At the HISS level, a (11-20) slab of ordered Mg0.5Hg0.5I (~8 Å thick, indexed on the ordered crystal's axes, outermost I replaced by Cl) shows a calculated smallest direct gap of 2.555 eV.
According to DFT-HSE06, an isolated sheet of ordered WSe0.5Te1.5 (space group Pmc2_1) (1L nanosheet) has a calculated smallest direct gap of 1.596 eV.
According to DFT (LDA), the (0 1 0) surface of Ba3NF3 (space group P2_1/m) (4.0 Å thick) (remark: doubtful) has a calculated smallest direct gap of 1.696 eV.
At the evGW0@r2SCAN level, an isolated sheet of TeSe2 (space group C2) (3 layers thick) shows a calculated smallest direct gap of 2.567 eV.
At the vdW-DF3-opt2 level, the (0 1 0) surface of Ca2ZnO3 (space group Immm) (14.0 Å thick) shows a calculated smallest direct gap of 2.481 eV.
At the HSE06@PBE level, the (11-20) surface of lanthanum lutetium oxide (LaLuO3) (space group P3m1) (7.5 Å thick) shows a calculated smallest direct gap of 4.651 eV. In experiments on bulk LaLuO3 (perovskite, Pnma), the optical gap is 5.6 eV.
According to DFT-HSE06, a (110) slab of SrTcO3 (~10 Å thick, indexed on the ordered crystal's axes, outermost O replaced by Se) has a calculated smallest direct gap of 1.247 eV.
According to DFT-HSE06, the (0 1 0) surface of SrLaCuSe3 (space group P2_1/m) (10.3 Å thick) has a calculated smallest direct gap of 2.040 eV.
At the SOGGA level, the (10-10) surface of ordered Sn0.25Si0.25Ge0.5 (space group P-3m1) (d_slab = 3.6 Å, hydrogen termination) shows a calculated smallest direct gap of 1.161 eV.
At the DFT-PBEsol level, the (0 0 1) surface of AuAlS2 (space group C2/c) (14.6 Å thick) shows a calculated smallest direct gap of 1.544 eV.
At the sX-LDA level, YAlN2 (space group Pna21) shows a calculated smallest direct gap of 3.258 eV.
According to DFT (LDA), the (0 1 0) surface of YBiO4 (space group C2/c) (16.6 Å thick) has a calculated smallest direct gap of 1.094 eV.
According to WC, the (11-20) surface of MgGeSb2 (space group P3m1) (4.4 Å thick) has a calculated smallest direct gap of 0.946 eV.
At the DFT-HSE06 level, the (1 0 0) surface of NaLi2AgI4 (space group I-42m) (13.2 Å thick) shows a calculated smallest direct gap of 3.566 eV.
According to HSEsol, the (10-10) surface of Al3PAs2 (space group P6_3mc) (3.4 Å thick) has a calculated smallest direct gap of 3.349 eV.
According to DFT-r2SCAN, AlP (space group P42/mnm) has a calculated smallest direct gap of 2.203 eV. Measurements on AlP (F-43m) find a smallest direct gap of 3.62 eV (experimental value from Madelung's handbook).
According to r2SCAN+rVV10+SOC, HgZn4S3Te2 (space group Cm) has a calculated smallest direct gap of 0.969 eV.
According to DFT-HSE06, the (1 0 0) surface of CaAl2Te4 (space group I422) (4.0 Å thick) has a calculated smallest direct gap of 2.966 eV.
At the N12-SX level, the (1 0 0) surface of Ba4As2O (space group I4mm) (12.6 Å thick) shows a calculated smallest direct gap of 0.382 eV.
According to DFT-r2SCAN, the (010) surface of MgZn3S4 (space group Cm) (3.8 Å film) has a calculated smallest direct gap of 3.731 eV. When Zn0.75Mg0.25S (alloy, P63mc) is measured, the band gap is 3.95 eV (film, 300 K, optical transmission).
At the DFT (LDA) level, an isolated sheet of Al2Si2P3Br3 (space group P31m) (4 layers thick) shows a calculated smallest direct gap of 1.845 eV.
At the DFT-r2SCAN level, the (1 0 1) surface of La2Hf2O5Se2 (space group I4/mmm) (8.0 Å thick) shows a calculated smallest direct gap of 2.214 eV.
According to DFT-HSE06, the (10-10) surface of Cs4BeP2 (space group R-3m) (5.2 Å thick) has a calculated smallest direct gap of 0.412 eV.
At the HSE12 level, Ca2PF (space group Pmmn) shows a calculated smallest direct gap of 2.209 eV.